Simulation summary

Within PET-OMat-S (machine-learned potential), orthorhombic La₃In₂ (Immm) is found to have a G_VRH of 17.10 GPa, a VRH-averaged elastic modulus E of 44.57 GPa, a VRH Poisson's ratio of 0.303, an aggregate compressional wave velocity V_P of 3.032 km s⁻¹, a shear sound speed (polycrystalline) of 1.612 km s⁻¹ and a Θ_D (elastic) of 167.8 K.
Within r2SCAN, LaBiV2O8 (I-4m2) is found to have a G_VRH of 35.05 GPa, a VRH-averaged elastic modulus E of 95.80 GPa, a maximum zone-centre vibrational frequency of the computational cell of 889.1 cm^-1, an energy relative to the composition-weighted average of BiVO₄ and LaVO₄ in their I41/amd forms of 5.835 meV per atom, a VRH Poisson's ratio of 0.366 and an aggregate compressional wave velocity V_P of 5.547 km s⁻¹.
Within PET-MAD-S 1.6 (machine-learned potential), tetragonal ScRu₂GeP (I4mm) is found to have a G_VRH of 66.36 GPa, a VRH-averaged elastic modulus E of 174.1 GPa, an elastic stiffness coefficient c11 of 255.8 GPa, an elastic stiffness coefficient c12 of 102.5 GPa, an elastic stiffness coefficient c13 of 103.9 GPa and an elastic stiffness coefficient c33 of 256.9 GPa.
tetragonal Ta₅Rh₂ (I4/mmm) was studied in SevenNet-0 (machine-learned potential), where its G_VRH equals 24.00 GPa, its VRH-averaged elastic modulus E equals 69.37 GPa, its elastic stiffness coefficient c11 equals 227.6 GPa, its elastic stiffness coefficient c12 equals 209.1 GPa, its elastic stiffness coefficient c13 equals 193.9 GPa and its elastic stiffness coefficient c33 equals 238.6 GPa.
Within PET-MAD-S 1.6 (machine-learned potential), monoclinic Ag₂CdSiS₃Te (Cm) is found to have a G_VRH of 16.29 GPa, a VRH-averaged elastic modulus E of 44.14 GPa, a VRH Poisson's ratio of 0.355, an aggregate compressional wave velocity V_P of 3.805 km s⁻¹, a shear sound speed (polycrystalline) of 1.805 km s⁻¹ and a Θ_D (elastic) of 209.4 K.
cubic K₂NbBiO₆ (Fm3̄m) was studied in PET-OMAD-S (machine-learned potential), where its G_VRH equals 91.13 GPa, its VRH-averaged elastic modulus E equals 224.2 GPa, its elastic stiffness coefficient c11 equals 314.5 GPa, its elastic stiffness coefficient c12 equals 50.49 GPa, its elastic stiffness coefficient c44 equals 70.84 GPa and its VRH Poisson's ratio equals 0.230.
Within r2SCAN, cubic Hf₃GeO₈ (P4̄3m) is found to have a G_VRH of 103.9 GPa, a VRH-averaged elastic modulus E of 274.4 GPa, an elastic stiffness coefficient c11 of 430.0 GPa, an elastic stiffness coefficient c12 of 167.7 GPa and an elastic stiffness coefficient c44 of 88.82 GPa.
Within PET-OMat-S (machine-learned potential), triclinic Rb₂InBiIBr₅ (P1) is found to have a G_VRH of 4.65 GPa, a VRH-averaged elastic modulus E of 12.33 GPa, a VRH Poisson's ratio of 0.325, an aggregate compressional wave velocity V_P of 2.143 km s⁻¹, a shear sound speed (polycrystalline) of 1.092 km s⁻¹ and a Θ_D (elastic) of 103.6 K.
tetragonal SnSi₅C₆ (P4̄m2) was studied in PET-OMat-S (machine-learned potential), where its G_VRH equals 155.7 GPa, its VRH-averaged elastic modulus E equals 366.4 GPa, its elastic stiffness coefficient c11 equals 432.7 GPa, its elastic stiffness coefficient c12 equals 21.00 GPa, its elastic stiffness coefficient c13 equals 113.9 GPa and its elastic stiffness coefficient c33 equals 337.4 GPa.
SrCa3Ag (Pm-3m) was studied in PET-OMAD-S (machine-learned potential), where its G_VRH equals 10.08 GPa, its VRH-averaged elastic modulus E equals 26.36 GPa, its elastic stiffness coefficient c11 equals 46.24 GPa, its elastic stiffness coefficient c12 equals 11.05 GPa, its elastic stiffness coefficient c44 equals 6.82 GPa and its VRH Poisson's ratio equals 0.307.
rhombohedral CdGa₄Bi₄Te (R3m) was studied in MACE-MPA-0 (machine-learned potential), where its G_VRH equals 15.54 GPa, its VRH-averaged elastic modulus E equals 41.24 GPa, its elastic stiffness coefficient c11 equals 65.93 GPa, its elastic stiffness coefficient c12 equals 28.69 GPa, its elastic stiffness coefficient c13 equals 24.81 GPa and its elastic stiffness coefficient c33 equals 68.66 GPa.
tetragonal Fr₂AuScBr₂Cl₄ (I4/mmm) was studied in PET-MAD-S 1.6 (machine-learned potential), where its G_VRH equals 9.82 GPa, its VRH-averaged elastic modulus E equals 25.38 GPa, its elastic stiffness coefficient c11 equals 24.46 GPa, its elastic stiffness coefficient c12 equals 17.81 GPa, its elastic stiffness coefficient c13 equals 7.55 GPa and its elastic stiffness coefficient c33 equals 80.93 GPa.
Within PET-OMat-S (machine-learned potential), tetragonal Pd₄GeSi (P4mm) is found to have a G_VRH of 37.27 GPa, a VRH-averaged elastic modulus E of 103.4 GPa, an elastic stiffness coefficient c11 of 179.7 GPa, an elastic stiffness coefficient c12 of 147.6 GPa, an elastic stiffness coefficient c13 of 113.8 GPa and an elastic stiffness coefficient c33 of 273.3 GPa.
trigonal Rb₂InScS₄ (P3̄m1) was studied in PBEsol, where its G_VRH equals 27.77 GPa, its VRH-averaged elastic modulus E equals 70.24 GPa, its elastic stiffness coefficient c11 equals 87.02 GPa, its elastic stiffness coefficient c12 equals 34.32 GPa and its elastic stiffness coefficient c13 equals 27.80 GPa.
α-SnS (Pnma) (external pressure of 1.5 GPa) was studied in PET-OMAD-S (machine-learned potential), where its G_VRH equals 28.67 GPa, its VRH-averaged elastic modulus E equals 72.34 GPa, its VRH Poisson's ratio equals 0.261, its aggregate compressional wave velocity V_P equals 3.987 km s⁻¹, its shear sound speed (polycrystalline) equals 2.266 km s⁻¹ and its Θ_D (elastic) equals 266.0 K. Experimentally, SnS (Pnma) has a shear modulus of 23.1 GPa (at room temperature, from the speeds of sound, on a sintered polycrystal). Experimentally, SnS (Pnma) at ambient pressure has a Young's modulus of 39.6 GPa (ultrasonic pulse echo), a Poisson's ratio of 0.251 (polycrystal, 97% dense, ultrasonic longitudinal and transverse speeds), a longitudinal speed of sound of 3715 m/s (ultrasonic pulse echo) and a transverse speed of sound of 1701 m/s, or 1.701 km/s (ultrasonic pulse echo). Experimentally, SnS (orthorhombic, Pnma) at ambient pressure has a Debye temperature of 270 K (80 K).
rhombohedral Gd₆TeO₁₂ (R3̄) was studied in SevenNet-l3i5 (machine-learned potential), where its G_VRH equals 61.47 GPa, its VRH-averaged elastic modulus E equals 160.3 GPa, its elastic stiffness coefficient c11 equals 215.5 GPa, its elastic stiffness coefficient c12 equals 105.0 GPa, its elastic stiffness coefficient c13 equals 89.56 GPa and its elastic stiffness coefficient c33 equals 224.6 GPa.